Calculated properties

formula, symmetry, system, expt., theory, result
SrGeO3, Pm-3m, -, -, vdW-DF-cx, elastic constant C33 314 GPa; elastic constant C44 151 GPa; elastic constant C66 151 GPa
HoVO₄, No. 141, -, "bulk modulus 143 GPa (powder, high-pressure X-ray diffraction in argon)", BEEF-vdW, bulk modulus 126 GPa
AgAuTe4, P2/c, -, -, HSE06 hybrid DFT, theoretical least direct gap 0.87 eV
NaMnF₃, No. 62, -, volume 12.76 Å³/atom (diffraction), PBE+D3, volume 12.8 Å³/atom
NiO, Fm-3m, on the r2SCAN+U structure, band gap 4.3 eV (rocksalt (cubic)), mTASK, theoretical band gap 2.93 eV
Fe2As, P4/nmm, -, "ordered moment 2.05 μB (Cu2Sb type, for Fe, site M(II))", PBE+D3, spin moment of Fe 2.03 μB
Ni3S2, R32, -, "formation enthalpy -216.3 kJ/mol (heazlewoodite, 298.15 K)", "MACE-MPA-0 (a learned potential that was trained on PBE), at its own relaxed structure and not DFT's", formation energy -0.35 eV/atom
marcasite-type RuAs₂, -, -, volume 16.61 Å³/atom (diffraction), PBE0, volume 16.5 Å³/atom
α-LiBO₂, -, -, volume 9.26 Å³/atom (diffraction), SCAN, volume 9.1 Å³/atom
Heusler Pd₂ZrSn, -, -, "a = 6.561 Å (cubic MnCu2Al-type full Heusler, 300 K, powder XRD)", rVV10, lattice constant a 6.685 Å
orthorhombic NaBF₄, -, -, "a = 6.842, b = 6.272, c = 6.795 Å (293 K, synchrotron powder XRD, on the paper's own axes)", BLYP, lattice constant a 6.997 Å; lattice constant b 6.431 Å; lattice constant c 6.961 Å
B2 ScRu, Pm-3m, -, "formation enthalpy -89 kJ/mol (powder, direct synthesis calorimetry)", PBE0, formation energy -0.69 eV/atom